We ran GGA-PBE on trigonal nickel aluminum tin germanide Ni4Al4SnGe [P3m1] and found that its volume is 15 Å³/atom. When rhombohedral cobalt sulfide Co3S2 [R32] is calculated with r2SCAN meta-GGA, the volume is 13 Å³/atom. We ran r²SCAN+rVV10 on tetragonal LiHSe [P4/nmm] and found that its volume is 18 Å³/atom. When Li2Sn3O7 [C2/m] is calculated with r²SCAN+rVV10, the volume is 12 Å³/atom. We ran r2SCAN meta-GGA on ZrCuSiAs-type LaZnAsO and found that its volume is 19 Å³/atom. When orthorhombic silver copper fluoride Ag3Cu2F7 [Cmmm] is calculated with r2SCAN meta-GGA, the volume is 13 Å³/atom. When KCaCl3 [Cmcm] is calculated with r2SCAN meta-GGA, the volume is 28 Å³/atom. When hexagonal gold bismuth iodide AuBi2I [P63/mmc] is calculated with r2SCAN meta-GGA, the volume is 34 Å³/atom. When CsTlCl3 [Fm-3m] is calculated with r2SCAN meta-GGA, the volume is 35 Å³/atom. We ran r²SCAN+rVV10 on triclinic ordered PdSe1.5S0.5 [P-1] and found that its volume is 21 Å³/atom. We ran HSE06 hybrid DFT on tetragonal barium lead titanium oxide Ba2PbTiO6 [P4/mmm] and found that its volume is 14 Å³/atom. We ran r²SCAN+rVV10 on KMg2AlTe4 [I-42m] and found that its volume is 33 Å³/atom. We ran r²SCAN+U on monoclinic rubidium iron chromium oxide RbFeCr2O8 [C2/m] and found that its volume is 16 Å³/atom. When rhombohedral Th3Be2Ge2C [R-3m] is calculated with r2SCAN meta-GGA, the volume is 20 Å³/atom. When tetragonal LaFe2GeP [I4mm] is calculated with r2SCAN meta-GGA, the volume is 17 Å³/atom. We ran r²SCAN+rVV10 on tetragonal CsMn(CN)3 [I4/mmm] and found that its volume is 17 Å³/atom. Measurements on CsMn(CN)3 (Fm-3m) find a volume of 18.64 Å³/atom (293 K, diffraction).